First-principles data

O5Sc2Ti (Cmcm) by AFQMC on the volume (with the RPA's size correction) -> volume by AFQMC 12.43 Å³ per atom, correction by AFQMC to the volume -0.5 %, bulk modulus by AFQMC 162 GPa
monoclinic yttria by DFT (r2SCAN) -> shear modulus 69 GPa, Young's modulus 181 GPa [experimental value: Y2O3 (Ia-3): shear modulus = 65 GPa; Y2O3 (cubic, Ia-3): Young's modulus = 179 GPa (ceramic)]
PoSiZr (P4/nmm) by r2SCAN+rVV10 -> net magnetic moment 0.00 μB per atom
ilmenite-type calcium tin oxide, (0001) slab by DFT (r2SCAN) -> ionization potential 4.40 eV [experimental value: CaSnO3 (Pnma): ionisation energy = 8.305 eV (film, 12 nm, in situ UPS)]
B2Na3O6Sc (P2_1/c) by DFT (r2SCAN) -> net magnetic moment 0.00 μB per atom
Fe6Ta7 (R-3m), (0001) slab by DFT (r2SCAN) -> surface energy 2.81 J/m²
SSeSi (P2_1/c) by r2SCAN+rVV10 -> bulk modulus 17 GPa
orthorhombic silicon diselenide by diffusion Monte Carlo on cohesion (with LDA's fixed nodes) -> cohesive energy by diffusion Monte Carlo 3.80 eV per atom [experimental value: SiSe2 (phase not stated): cohesive energy = 3.61 eV per atom (heats of formation)]
ordered BeTe0.75Se0.25 (P-4m2) by r2SCAN+rVV10 -> net magnetic moment 0.00 μB per atom
Co2ZnGe (Fm-3m) by DFT (r2SCAN) -> formation energy -0.03 eV per atom
CoIrO4 (Cmmm) by DFT (r2SCAN) -> bulk modulus 279 GPa
magnesium zirconate (MgZrO3) (R3c) by DFT (r2SCAN) -> bulk modulus 161 GPa